DFT results

optPBE-vdW gives InMnRh2 (space group P4/mmm) (spins parallel) a computed band-gap energy of 0.00 eV.
HSE06 gives Ag2RaSiSe4 (space group I222) a computed band-gap energy of 1.39 eV.
PBEsol gives Y2Fe8SiGe (space group Immm) a computed band-gap energy of 0.00 eV.
HSE06 predicts that ScCu3P2 (space group P-3m1) (on the lattice of YCu3P2) has a computed band-gap energy of 0.00 eV.
DD-r²SCANH gives Hg2Mg3Se5 (space group I-4m2) (-0.75% biaxial strain in the (001) plane) a computed band-gap energy of 1.59 eV.
HSE06 predicts that CsSe3 (space group P-1) has a computed band-gap energy of 1.55 eV.
mBEEF predicts that Pb5Sr3O8 (space group Cm) has a computed band-gap energy of 2.06 eV.
LDA (VWN) gives In4S2Se3Te (space group Pm) a computed band-gap energy of 0.00 eV.
DD-r²SCANH predicts that HgI (space group I4/mmm) (-1% biaxial strain in the (001) plane) has a computed band-gap energy of 2.53 eV. As measured, HgI (I4/mmm) has a band gap of 2.37 eV (at 300 K, by optical absorption, on a single crystal).
LC-ωPBE predicts that FePO4 (space group C2) has a computed band-gap energy of 9.81 eV.
MGGAC gives Ga6InAs3Sb4 (space group R3m) a computed band-gap energy of 0.00 eV.
HSE06 predicts that Ru4K2As3P (space group Amm2) has a computed band-gap energy of 0.00 eV.
HSE06 gives Mg3HgS3Te (space group P3m1) a computed band-gap energy of 0.88 eV.
vdW-DF-C09 predicts that Ni6CoZr (space group P4/mmm) has a computed band-gap energy of 0.00 eV.
PBEsol gives ZrMn2Zn3 (space group P4/mmm) (remark: not the ground state) a computed band-gap energy of 0.00 eV.
sX-LDA predicts that CdZnSn2Te4 (space group P3m1) (-1% biaxial strain in the (0001) plane) has a computed band-gap energy of 0.23 eV.